Compound	Space group	Method	Remark	Highest optical phonon frequency at Γ [cm-1]	lab value
vanadium pentoxide (V2O5)	C2/m	r2SCAN+rVV10	without LO-TO splitting	1035	V2O5 (Pmmn): highest zone-centre phonon 992 cm⁻¹ (Raman spectroscopy)
Na2 Se3 Zr1	C2/m	r2SCAN+rVV10	without LO-TO splitting	244	-
stannite-type Cu2ZnSiTe4	-	r2SCAN+rVV10	without LO-TO splitting	352	-
Ag1 Br4 K3	Pm-3m	r2SCAN+rVV10	without LO-TO splitting	168	-